crystal; symmetry; system; observed; method; remark; result
ZnGa2Se4; Ama2; -; -; PBEsol; -; energy relative to the I4̄ ordering 16.40 meV atom⁻¹
ZnRu₂Ni; P4/mmm; -; -; PBEsol; -; minimum optical phonon frequency ω_min at the Γ point (imaginary modes negative) 127.4 1/cm
ordered ZnIn₀.₅Al₁.₅O₄; Cm; -; -; PBE0+D3(BJ); -; calculated minimum vertical band gap 4.579 eV
GeSi₂N₄; P2₁/m; +2% biaxial strain in (001), no Poisson relaxation; -; LDA; -; calculated minimum vertical band gap 3.654 eV
Na3Li3CdBr8; C2/m; -; -; PW91; -; calculated minimum vertical band gap 3.587 eV
Cr₄AlCuS₈; F4̄3m; P = 9 GPa; Cr4AlCuS8 (F-43m) at ambient pressure: ordered moment 2.2 μB (for Cr, 2 K, powder neutron diffraction); TASK; -; maximum spin magnetic moment on a single atom 2.993 μ_B
ordered Na₀.₅Li₀.₅NbO₃; R3; +2% biaxial strain in (0001), no Poisson relaxation; -; PBEsol; doubtful; harmonic mean of the directional hole effective masses 2.983 m0
WSnO₅; I4mm; -; -; r2SCAN; -; calculated bandgap 2.59 eV